Calculated properties

zinc-blende aluminum antimonide; HSE06; volume: 29 Å^3/atom [observed: volume = 28.86 Å³/atom (diffraction)]
BaZrO3 (BZO) (Imma); r2SCAN+rVV10; volume: 15 Å^3/atom [observed: BaZrO3 (Pm-3m): volume = 14.73 Å³/atom (diffraction)]
Hg5TeS4 (P3m1); r2SCAN+rVV10; volume: 27 Å^3/atom
SrCaMg (P4/nmm); r2SCAN+rVV10; volume: 39 Å^3/atom
BaMgZn2 (Pnma); r2SCAN; volume: 27 Å^3/atom
HfNbSn (I4/mmm); r2SCAN; volume: 21 Å^3/atom
shandite Rh3Sn2S2; LDA; volume: 17 Å^3/atom
Mg2Ga2Se4S (P-3m1); rev-vdW-DF2; volume: 23 Å^3/atom
double perovskite Ba2CaIrO6; r2SCAN; volume: 15 Å^3/atom [observed: volume = 14.63 Å³/atom (298 K, diffraction)]
HfTaSe (P4/nmm); r2SCAN+rVV10; volume: 20 Å^3/atom
Sr5ZrTi4O15 (R-3m); HSE06; volume: 12 Å^3/atom
La2Sn2O7 (lanthanum stannate) (P-1); r2SCAN; volume: 15 Å^3/atom